DFT results

Calculations on cubic PtPd<sub>6</sub>Cu in No. 225 with SevenNet-l3i5 (machine-learned potential) yield a lowest q = 0 optical phonon frequency ν<sub>opt</sub> (minus sign if imaginary) of 74.08 1/cm.

In the lab, VO2 (P42/mnm) shows a volume of 9.77 Å³/atom (diffraction). With HSE12s, we obtain for vanadium dioxide(R) a volume of 9.6 Å^3/atom.

With GGA-PBEsol, we obtain for Sc4HfCu in P4/mmm (on the lattice of Sc4HfAg) a phonon contribution to the basal-plane electrical resistivity at 300 K of 76.45 μΩ-cm, a phonon-limited resistivity along the c axis at 300 K of 188.8 μΩ-cm, an electron-phonon coupling constant λ of 0.727 and a conduction-electron mean free path at 300 K of 1.942 nm.

Calculations on tetragonal Zr<sub>2</sub>TaAuN in No. 123 with MACE-MPA-0 (machine-learned potential) yield a bulk modulus of 182 GPa.

When MnPd2In (Fm-3m) at ambient pressure is measured, the ordered moment is 4.3 μB (powder, for Mn, neutron diffraction). With TPSS, we obtain for L21 MnPd<sub>2</sub>In (2.5 GPa) a DOS within ~0.2 eV of E<sub>F</sub> of 0.464 states/eV per atom, a ⟨v<sub>F</sub>⟩ of 7.209 10⁵ m/s, a near-E<sub>F</sub> spin polarization of -21.88 % and a maximum local spin moment of 3.894 μ_B.

Experimentally, MgSe (zinc blende, F-43m) has a band gap of 4.05 eV (300 K). Calculations on MgSe in R3m with mBJ yield a calculated smallest direct gap of 4.057 eV.

With optB88-vdW, we obtain for hexagonal TiCu<sub>2</sub> in No. 191 a volume of 13.2 Å^3/atom.

With GFN1-xTB (tight binding), we obtain for rhombohedral Zr<sub>3</sub>S<sub>2</sub>Se<sub>4</sub> in No. 146 (remark: doubtful: it relaxed to a cell whose proportions differ from the given one's by over 8%) a volume of 23.5 Å^3/atom.